Formula, Symmetry, System, Functional, Remark, Result, experiment
scandium indium nitride (Sc₄InN₅), I4/m, -, r2SCAN, without LO-TO splitting, top optical phonon 560 cm-1, -
Ta-Pd-Ni compound TaPd₂Ni, P4/mmm, -3.6% (001) biaxial strain, vdW-DF2, -, "density of states within about 0.2 eV of the Fermi level 1.867 states/eV per atom; mean Fermi velocity 1.468 10⁵ m/s; spin polarisation near the Fermi level 19.71 %; largest spin moment on one atom 0.220 μB; energy relative to the unstrained cell 32.70 meV/atom; mean in-plane stress, positive in tension -9.645 GPa", -
YRhC2, Amm2, +1% uniaxial strain along [010], r2SCAN+D3(BJ)-ATM+SOC, -, volume 13.3 Å³/atom, -
tantalum niobium carbide (Ta₄Nb₂C₃), P31m, -, PBEsol+DMFT, -, largest lasting moment of a d shell in the paramagnet 0.063 μB; largest instantaneous moment of a d shell 1.679 μB; mass enhancement of the quasiparticles 1.030, -
Ag-Sc-Zr compound AgSc₄Zr, P4/mmm, -, PBEsol, -, phonon-limited resistivity at 300 K 79.5 μΩ cm, -
tantalum niobium titanium nitride (TaNb₂TiN₄), P3m1, -, SCAN, -, density of states within about 0.2 eV of the Fermi level 0.333 states/eV per atom, -
hafnium tantalum bismuth phosphide (Hf₃TaBi₂P₂), P3m1, -, PBEsol, -, volume 20.3 Å³/atom, -
hafnium titanium nitride (HfTiN), P3m1, -, LDA, doubtful: it includes the strain energy of another functional's geometry, energy of formation -1.52 eV/atom, -
VWCSi, Pmm2, -, r2SCAN, -, density 9.155 g/cm³; mean distance to the nearest neighbour 2.227 Å; lattice constant a 2.784 Å; lattice constant b 2.855 Å; lattice constant c 6.274 Å; mean distance from the V site to its 2 nearest neighbours 2.074 Å, -
magnesium mercury zinc selenide (Mg₂HgZnSe₄), P4̄m2, -, r2SCAN, without LO-TO splitting, top optical phonon 328 cm-1, -
magnesium hafnium oxide (Mg₂HfO₄), Pbam, -, PET-MAD-S 1.6 (machine-learned potential), -, mean lattice thermal conductivity at 300 K 5.064 W/(m K); mean lattice thermal conductivity at 300 K with a single isotope of each element 5.099 W/(m K), -
MgCd3O4, P-43m, -, GAM, -, volume 16.1 Å³/atom, -
indium aluminum phosphide (In₃Al₂P₅), I4̄m2, +2% (001) biaxial strain, r2SCAN, -, strain normal to the (001) plane -2.167 %, -
Mg3BN3, P4/mmm, -, TPSS, -, volume 10.8 Å³/atom, Mg3BN3 (P63/mmc): volume = 12.46 Å³/atom (diffraction)
F, Cmce, at p = 1 GPa, r2SCAN+D3(BJ), -, lowest optical phonon at the zone centre (negative if imaginary) 33.11 cm⁻¹, -
MgBa₂SbO₆, Fm3̄m, -, vdW-DF2, -, Poisson's ratio (Hill average) 0.269; longitudinal speed of sound in a polycrystal 5.574 km/s; transverse speed of sound in a polycrystal 3.132 km/s; elastic Debye temperature 422.8 K, -
Zn2ScIn3O8, R-3m, -, PBEsol, -, energy of formation -1.90 eV/atom, -
B₃N₂P, I4̄m2, at p = 9 GPa, GFN1-xTB (tight binding), -, volume 7.6 Å³/atom, -
Pb4CGe3, P-4m2, +1.5% biaxial strain in the (001) plane, r2SCAN, -, "density of states within about 0.2 eV of the Fermi level 0.238 states/eV per atom; energy relative to the unstrained cell 2.621 meV/atom; mean in-plane stress, positive in tension 0.949 GPa", -
silver arsenide (AgAs₃), R3̄m, -, PET-OMat-S (machine-learned potential), -, energy of formation 0.20 eV/atom, -
lithium lead selenide (Li₂Pb₂Se₃), C2/m, -, PBEsol, without LO-TO splitting, top optical phonon 369 cm-1, -
Mo-Cu compound MoCu₅, Cmmm, -, AM05, doubtful: it includes the strain energy of another functional's geometry, energy of formation 0.25 eV/atom, -
Al₂NP, R3m, -, r2SCAN, without LO-TO splitting, top optical phonon 662 cm-1, -
Sb₃PS₂Se₄, Cm, -, HSE06+D3(BJ), -, energy of formation -0.19 eV/atom, -